wurtzite InAs (P6$_3$mc, no. 186), (10$\bar{1}$0) surface, thickness t = 11.2 Å
functional: PBEsol+D3
theoretical minimum vertical band gap: 0.703 eV
measured: InAs (wurtzite, P63mc): band gap = 0.44 eV (nanostructure, 300 K, polarized photocurrent spectroscopy)

Pb$_6$S$_5$Se (C2/m, no. 12), (1 0 0) surface, thickness t = 6.4 Å
functional: HSE06 hybrid DFT
theoretical minimum vertical band gap: 0.935 eV

ordered InP$_{0.5}$As$_{0.5}$ (I$\bar{4}$2d, no. 122), (1 1 0) surface, thickness t = 4.2 Å
functional: HSE06@PBE
theoretical minimum vertical band gap: 2.331 eV

TlNa$_4$Cl$_4$Br (R$\bar{3}$m, no. 166), (11$\bar{2}$0) surface, thickness t = 6.1 Å
functional: GGA-PBEsol
theoretical minimum vertical band gap: 2.765 eV

wurtzite ZnSe (P6$_3$mc, no. 186), (10$\bar{1}$0) surface, thickness t = 7.0 Å
functional: HSE06@PBE
theoretical minimum vertical band gap: 2.852 eV
measured: bulk ZnSe (wurtzite, P63mc): band gap = 2.8 eV (300 K, direct)

tetragonal HfO$_2$, (1 0 0) surface, thickness t = 7.1 Å
functional: HSE06@PBE
theoretical minimum vertical band gap: 5.655 eV
measured: bulk HfO2 (phase not stated): smallest direct gap = 5.9 eV

ZnO, (10$\bar{1}$0) surface, thickness t = 5.7 Å
functional: r2SCANh+D4
theoretical minimum vertical band gap: 2.552 eV
measured: bulk ZnO (P63mc): band gap = 3.44 eV (0 K)

chalcopyrite BeSiAs$_2$, (1 1 0) surface, thickness t = 15.1 Å
functional: GGA-PBEsol
theoretical minimum vertical band gap: 0.990 eV

PtSnTe$_4$, (110) film, roughly 11 Å in thickness, a {100} face of the cubic parent, outermost platinum substituted with titanium
functional: GGA-PBEsol
theoretical minimum vertical band gap: 0.521 eV

rutile TiO$_2$ (P4$_2$/mnm, no. 136), (1 0 0) surface, thickness t = 9.2 Å
functional: HSEsol
theoretical minimum vertical band gap: 3.983 eV
measured: bulk TiO2 (rutile, P42/mnm): smallest direct gap = 3.2 eV

Sb2S3 (Pnma), sheet, 1 layer
functional: HSE06 hybrid DFT
theoretical minimum vertical band gap: 1.896 eV
measured: bulk Sb2S3 (Pnma): smallest direct gap = 1.72 eV (single crystal, optical absorption)

CsHClF (Ima2, no. 46), (0 1 0) surface, thickness t = 6.9 Å
functional: GGA-PBEsol
theoretical minimum vertical band gap: 5.141 eV

InAl2P3 (P3m1), (11-20) surface, 4.0 Å film
functional: HSE06@PBE
theoretical minimum vertical band gap: 2.992 eV

ZnSiAsSb (R3m, no. 160), (11$\bar{2}$0) surface, thickness t = 4.1 Å
functional: GGA-PBEsol
theoretical minimum vertical band gap: 0.919 eV

Al$_3$InSc$_2$N$_6$ (P31m, no. 157)
functional: GGA-PBE
theoretical minimum vertical band gap: 3.004 eV

kawazulite (Bi$_2$Te$_2$Se)
functional: HSEsol
theoretical minimum vertical band gap: 0.582 eV
measured: band gap = 0.3 eV

chalcostibite CuSbS2 (Pnma), (100) surface, 12.0 Å film
functional: GGA-PBEsol
theoretical minimum vertical band gap: 0.417 eV
measured: bulk CuSbS2 (Pnma): smallest direct gap = 1.45 eV (powder, diffuse reflectance)

ordered W$_{0.25}$Mo$_{0.75}$S$_2$ (Cm, no. 8)
functional: HSE06@PBE
theoretical minimum vertical band gap: 2.130 eV

vacancy-ordered double perovskite TiRb$_2$Cl$_6$ (Fm$\bar{3}$m, no. 225), (1 1 1) surface, thickness t = 11.8 Å
functional: GGA-PBE
theoretical minimum vertical band gap: 2.268 eV

PtVSi, (110) film, thickness t ≈ 8 Å (ordered-cell indices), Pb substitution at the outermost Si sites
functional: GGA-PBEsol
remark: doubtful: the gap is so narrow that the bands may be crossed or inverted
theoretical minimum vertical band gap: 0.063 eV

Ge$_2$Sc$_2$Se$_5$ (P$\bar{3}$m1, no. 164), sheet, 1-layer-thick film
functional: HSE06 hybrid DFT
theoretical minimum vertical band gap: 1.336 eV

CdS, (110) film, thickness ~10 Å, Te replacing the outermost S atoms
functional: LAK
theoretical minimum vertical band gap: 1.372 eV

1T-SnSe$_2$, sheet, N = 2 layers
functional: PBE+D3(BJ)
theoretical minimum vertical band gap: 0.945 eV
measured: bulk SnSe2 (CdI2 type (C6), P-3m1): smallest direct gap = 1.62 eV (direct transition, optical absorption)

Na$_2$BrF (P4/mmm, no. 123), (1 1 0) surface, thickness t = 11.2 Å
functional: GGA-PBE
theoretical minimum vertical band gap: 4.427 eV